compound	symmetry	system	theory	remark	result	experiment
monoclinic rubidium molybdate	-	+2.25% strain along [100], no Poisson relaxation	PBE	doubtful	effective mass of electrons 2.14 m0	-
PdNiGeSi	Pmn21	-3% biaxial strain in the (001) plane	PBEsol	-	volume per atom 13.6 Å³ per atom	-
h-BN	P63/mmc	-1.5% biaxial strain in the (0001) plane	LDA	-	volume per atom 8.5 Å³ per atom	unstrained BN (P63/mmc): volume 9.04 Å³/atom (diffraction)
GaAuSeTe	R3m	-	SevenNet-0 (machine-learned potential)	-	lowest zone-center optical phonon frequency (negative if imaginary) 32.19 cm-1	-
LaH2F	P6/mmm	+0.8% uniaxial strain along [11-20]	WC	-	volume per atom 17.3 Å³ per atom	-
Ni6MoSi6	P6/mmm	+2.4% biaxial strain in the (0001) plane	LDA	doubtful	density of states N(E) averaged over approximately EF ± 0.4 eV 0.430 states/eV per atom	-
In₄Te₂SeS	P3m1	P3m1-ordered, unlike-pair fraction 0%	PBE+D3(BJ)	-	volume per atom 31.1 Å³ per atom	-
AlGa₃AsSb₃	R3m	+3% biaxial strain parallel to (0001)	PET-MAD-S 1.6+D3(BJ) (machine-learned potential)	-	volume per atom 28.2 Å³ per atom	-